| Compound | Space group | Case | Method | Theoretical VBM–CBM gap [eV] | observed |
|---|---|---|---|---|---|
| trigonal InAl2NAs2 | P3m1, No. 156 | +3% biaxial strain in the (0001) plane | r2SCAN | 0.00 | - |
| YRu2Ga2B | P4/mmm | - | HSE06 | 0.00 | - |
| hexagonal TiNbGaC | P-6m2, No. 187 | - | MS2 | 0.00 | - |
| CaHN | I4mm | - | HSE06 | 3.41 | - |
| tetragonal MgAgCu2 | I-4m2, No. 119 | - | mTASK | 0.00 | - |
| GeSi7C8 | R3m | - | r2SCAN | 1.99 | - |
| rhombohedral Sc4In2YN7 | R3m, No. 160 | - | HISS | 2.31 | - |
| tetragonal tantalum disilicide (TaSi2) | P4/nmm, No. 129 | - | HISS | 0.00 | TaSi2 (P6422): band gap 0 eV (a metal, no gap) |
| rhombohedral PdAl4Si | R-3m, No. 166 | - | OFR2 | 0.00 | - |
| Sc2NbB6 | P6/mmm | - | OFR2 | 0.00 | - |
| tetragonal CaIrSn | P4/nmm, No. 129 | at 1.5 GPa | HSE06 | 0.00 | - |
| Cs3PS4 | I-43m | - | TASK | 4.18 | - |
| rhombohedral InGa3Al4As8 | R3m, No. 160 | - | AM05 | 0.52 | - |
| tetragonal Ca2CuO2F2 | I4/mmm, No. 139 | - | r²SCAN+rVV10 | 0.00 | - |
| monoclinic Li2AlIrO4 | P2/m, No. 10 | - | vdW-DF-cx | 1.39 | - |
| monoclinic Sr2SnS4 | P2_1/m, No. 11 | - | HSE06 | 3.22 | - |
| hexagonal Cd3S2Te | P6_3mc, No. 186 | - | r²SCANh | 0.83 | - |
| ZnCu2SiS4 | Pmn21 | - | HSE06 | 2.65 | band gap 2.99 eV (wurtz-stannite, indirect, E perpendicular to c, extrapolated to 0 K) |
| rhombohedral Sr2BN2H | R-3m, No. 166 | - | HLE17 | 4.02 | - |
| cubic CaAgAl4 | F-43m, No. 216 | - | AM05 | 0.00 | - |
| tetragonal B2NP | I-42d, No. 122 | +2% uniaxial strain along [100] | M06-SX | 3.19 | - |
| cubic Ti2PdAg | Fm-3m, No. 225 | - | PBEsol+SOC | 0.00 | - |
| orthorhombic Ba2NaO3 | Immm, No. 71 | - | HSE06 | 0.00 | - |
| antiperovskite Sr3SnO | - | +1.6% uniaxial strain along [001], other dimensions held | SCAN | 0.00 | - |